{"formula": "cubic CaK2F4", "sg": "Fd-3m", "xc": "r²SCAN+rVV10", "total magnetic moment per atom [μB/atom]": 0.00}
{"formula": "tetragonal BeCuTlSe2", "sg": "I-4m2", "xc": "r²SCAN+rVV10", "ρ_calc [g cm⁻³]": 7.11, "energy above the lowest-energy combination of other phases [meV atom⁻¹]": 103, "cohesion energy [eV/atom]": 3.62}
{"formula": "monoclinic W2BaS7", "sg": "C2", "xc": "DD-r²SCANH with spin-orbit coupling", "offset of the lowest direct gap above the band gap computed with DD-r²SCANH [eV]": 0.00}
{"formula": "cubic USi3", "sg": "Pm-3m", "case": "(211) facet", "xc": "DFT (r2SCAN)", "WF [eV]": 3.75}
{"formula": "tetragonal Ir2CsSi2", "sg": "I4/mmm", "xc": "DFT (PBE)", "heat of formation [eV/atom]": -0.42}
{"formula": "orthorhombic In3La7Ba2N3", "sg": "Cmmm", "xc": "DFT (PBE)", "heat of formation [eV/atom]": -0.77}
{"formula": "ScAlO3 perovskite", "sg": "Pnma", "case": "compare: mixture", "xc": "PBEsol against the same mixture", "PBEsol decomposition energy ΔE_decomp (compound minus competing-phase mixture) [meV atom⁻¹]": 13}
{"formula": "monoclinic ZrK2Br2Cl4", "sg": "C2/m", "xc": "r²SCAN+rVV10", "depth of the hole polaron level [eV]": 2.62, "self-trapped hole (STH) binding energy [eV]": 0.98, "energy barrier for small-polaron hopping of holes [eV]": 0.24}
{"formula": "tetragonal Pt2USi2", "sg": "P4/nmm", "xc": "DFT (r2SCAN)", "max. atomic moment [Bohr magnetons]": 2.45, "net magnetization [T]": 0.00, "magnitude of the spin polarization at the Fermi level [%]": 0.0, "lowest energy among non-FM spin configurations, referenced to FM [meV per magnetic atom]": -83, "experimental value": "ordered moment = 1.93 μB (for U, the component along c, beside a modulation of 0.72 μB, at 2.3 K, by neutron diffraction, on a single crystal)"}
{"formula": "tetragonal Rh2CsP2", "sg": "I4/mmm", "xc": "r²SCAN+rVV10", "heat of formation [eV/atom]": -0.86}
{"formula": "triclinic AlGa7Be3I16", "sg": "P1", "xc": "r²SCAN+rVV10", "ρ_calc [g cm⁻³]": 4.48, "energy above the lowest-energy combination of other phases [meV atom⁻¹]": 58}
{"formula": "monoclinic Au3LaO6", "sg": "C2/m", "case": "(001) facet", "xc": "r²SCAN+rVV10", "semi-local DFT ionization potential (IP) [eV]": 5.85, "electron affinity (semilocal DFT) [eV]": 4.55}
{"formula": "tetragonal HgTh2", "sg": "I4/mcm", "xc": "DFT (PBE)", "calculated Eg [eV]": 0.00}
{"formula": "rhombohedral Sn2Au7Cs4", "sg": "R-3m", "case": "(0001) facet", "xc": "DFT (PBE)", "surface energy σ [J/m2]": 0.19}
{"formula": "half-Heusler PtHfGe", "xc": "r²SCAN+rVV10", "ρ_calc [g cm⁻³]": 12.94, "energy above the lowest-energy combination of other phases [meV atom⁻¹]": -211, "cohesion energy [eV/atom]": 6.68}
{"formula": "tetragonal TmLiS2", "sg": "P4/mmm", "xc": "DFT (r2SCAN)", "ρ_calc [g cm⁻³]": 5.14, "energy above the lowest-energy combination of other phases [meV atom⁻¹]": 85}